DFT results

Crystal  Symmetry  Case  Method  Remark  Result  measured
Cs3C14  P-3m1  -  r2SCAN+rVV10  -  density 3.46 g/cm³; formation energy with respect to competing phases 11 meV per atom; atomization energy per atom 6.56 eV/atom; density of states at the Fermi level 0.27 per eV per atom  -
HfZr₄N₄  #87  (310) surface plane  DFT (r2SCAN)  -  surface energy 1.69 J/m2  -
CsHf₄Ta₂N₉  #2  -  DFT (r2SCAN)  -  modulus of rigidity (G) 36 GPa; Young's modulus (Y) 95 GPa  -
Ra₃Pd₂  #194  (0001) surface plane  DFT (r2SCAN)  -  surface energy 0.20 J/m2  -
NaBa7Sr16Fe16N32  Pm  -  DFT (r2SCAN)  -  density 4.59 g/cm³; formation energy with respect to competing phases 36 meV per atom; atomization energy per atom 4.42 eV/atom; density of states at the Fermi level 0.13 per eV per atom  -
MoReP₂  #26  (011) surface plane, slab: large  DFT (r2SCAN)  -  ΔE_H₂O* (r2SCAN) -0.86 eV; ΔE_NH₃* (r2SCAN) -1.22 eV; r2SCAN adsorption energy difference (H₂O minus NH₃) 0.36 eV  -
YAl2Si2  P-3m1  (01-13) surface  DFT (r2SCAN)  -  surface energy 0.89 J/m2  -
t-sodium thioantimonate  -  -  r2SCAN+rVV10  -  density 2.92 g/cm³; formation energy with respect to competing phases -20 meV per atom; atomization energy per atom 3.26 eV/atom  -
La₃CoSi₅  #155  -  revTPSS  -  atomic volume 20.6 Å3/atom  -
SnP2S7  C2  -  HSE06+D3  -  formation enthalpy -0.28 eV/atom  -
Li₂BeSiO₄ (lithium beryllium silicate)  #121  (112) surface plane  r2SCAN+rVV10  -  surface energy 1.40 J/m2  -
ZrWMn  #74  (001) surface plane  DFT (r2SCAN)  -  surface energy 2.58 J/m2  -
DyGaO3  Fddd  -  hybrid DFT (HSE06)  4f levels left out  theoretical E_g 4.79 eV  -
pyrite-type tin dioxide  #205  -  the study of doping limits (r2SCAN, against HSE06's band edges)  -  p-type pinning energy relative to the VBM 1.30 eV; n-type pinning energy below the CBM -2.32 eV  -
Ce₂Mn₂C₃  #12  -  DFT (PBEsol)  -  net magnetic moment μ 0.00 μB per atom  -
BiGeSe₂I  #160  -  r2SCAN+D4  -  formation enthalpy -0.34 eV/atom  -
Sr₂Mg₃Se₅  #166  -  r2SCAN+rVV10  -  modulus of rigidity (G) 35 GPa; Young's modulus (Y) 87 GPa  -
Mg₂Ta₂Mo₃N₈  #36  -  DFT (PBEsol)  -  atomic volume 10.2 Å3/atom  -
LiHf₃NiPd₂AlSn₂  #44  -  hybrid DFT (HSE06)  -  theoretical direct band gap 0.81 eV; theoretical band-gap energy (incl. SOC) 0.66 eV  -
Sr3SnSeS3  Pmn21  -  hybrid DFT (HSE06)  -  theoretical direct band gap 0.82 eV; theoretical band-gap energy (incl. SOC) 0.77 eV  -
Ag16BiAl7B8Se32  P-4  -  HSEsol  -  theoretical band-gap energy (incl. SOC) 1.56 eV; density 5.70 g/cm³; formation energy with respect to competing phases 34 meV per atom  -
Cr₈Se₁₃  #143  -  DFT (r2SCAN)  -  compression modulus 56 GPa  -
Ni2Cu10AgAu11  P4/mmm  -  DFT (r2SCAN)  -  density 14.54 g/cm³; formation energy with respect to competing phases 35 meV per atom; atomization energy per atom 3.72 eV/atom; density of states at the Fermi level 0.32 per eV per atom  -
RbIrGa₄Ge₂  #123  (100) surface plane  DFT (r2SCAN)  -  surface energy 0.60 J/m2  -
KLa4In2N3  P21/m  -  DFT (r2SCAN)  the magnetic order is undecided  maximum local magnetic moment 0.09 μ_B; volume magnetization μ_0M 0.00 T; magnitude of the spin polarisation P at the Fermi energy 2 %  -
MnNi3Si8  Pm-3m  -  DFT (r2SCAN)  the magnetic order is undecided  net magnetic moment μ 0.09 μB per atom  -
KAgIn₂O₄  #164  -  hybrid DFT (HSE06)  -  theoretical E_g 2.21 eV  -
Ge3Se4  C2/m  -  r2SCAN+rVV10  -  modulus of rigidity (G) 25 GPa; Young's modulus (Y) 66 GPa  -
KTaN₂  #166  -  DFT (r2SCAN)  -  compression modulus 142 GPa  -
Sc₂TeS₂  #71  -  DFT (r2SCAN)  another defect is cheaper  energy cost of the most favourable interchange of two atoms of different species 3.07 eV  -
RbH₃C₄O₄Cl₄  #2  -  HSE06+D3  -  atomic volume 15.8 Å3/atom  volume = 16.44 Å³/atom (295 K, diffraction)
CoPdO₂ (palladium cobaltate)  #12  -  r2SCAN+U  -  atomic volume 10.9 Å3/atom  -